Simulation summary

When trigonal YAlI (P-3m1, trigonal) is calculated with DFT (PBEsol), the λ⟨ω²⟩ is 109 meV² and the logarithmic average phonon frequency ω_log is 17.1 meV.
We ran r2SCAN+rVV10 on orthorhombic NaLi4InO4 (Pmmn, orthorhombic) and found that its formation energy from the elements is -1.8 eV/atom.
When triclinic KNaBe2F6 (P-1, triclinic) is calculated with HSE06 hybrid DFT, the calculated band gap is 9.0 eV.
We ran r2SCAN meta-GGA on orthorhombic VIrSi (Pnma, orthorhombic) and found that its maximum on-site magnetic moment is 1.80 μ_B, its net magnetization is 0.00 T, its Fermi-level spin polarization magnitude is 0.0 % and its energy of the lowest non-ferromagnetic order relative to the ferromagnetic state is -110 meV per magnetic atom.
When phosgenite (Pb2(CO3)Cl2) is calculated with HSE06 hybrid DFT, the calculated band gap is 4.3 eV.
When tetragonal CaMg2SbN (P4/mmm, tetragonal) is calculated with r2SCAN meta-GGA, the formation energy from the elements is -0.9 eV/atom.
Experiment gives PdTe (P63/mmc) a volume of 21.17 Å³/atom (diffraction). We ran DFT (PBEsol) on cubic PdTe (Fm-3m, cubic) and found that its atomic volume is 21 Å^3/atom.
We ran r2SCAN meta-GGA on orthorhombic TaIr (Pmma, orthorhombic) and found that its root-mean-square band velocity at EF is 4.99 10⁵ m/s.
We ran HSE06 hybrid DFT on orthorhombic HgSO4 (Pmn21, orthorhombic) and found that its calculated direct gap Eg^dir is 3.81 eV.
We ran r2SCAN meta-GGA on Y2HgS4 (Fd-3m) and found that its atomic volume is 26 Å^3/atom.
When monoclinic SrV2O6 (C2/m, monoclinic) is calculated with DD-r2SCANH with spin-orbit coupling, the calculated band gap is 5.7 eV.
When tetragonal LiCaCuSi2 (I-4m2, tetragonal) is calculated with r2SCAN meta-GGA, the atomic volume is 17 Å^3/atom.
When MoSb2O6 (Pc) is calculated with r2SCAN+rVV10, the lowest optical phonon frequency at Γ is 54 cm^-1 and the highest phonon frequency at Γ with the non-analytical term correction is 957 cm^-1.
When In3AlAs2Te3 (Cm) is calculated with r2SCAN with spin-orbit coupling, the r2SCAN Rashba coefficient αR at the valence band maximum is 0.91 eV Å and the valley splitting energy at the top of the valence band with the r2SCAN meta-GGA is 0.000 meV.
When tetragonal AlAsO4 (I-4, tetragonal) is calculated with HSE06 hybrid DFT, the calculated band gap is 6.6 eV.
When tetragonal NaBa7Pt (I4mm, tetragonal) is calculated with r2SCAN meta-GGA, the atomic volume is 58 Å^3/atom.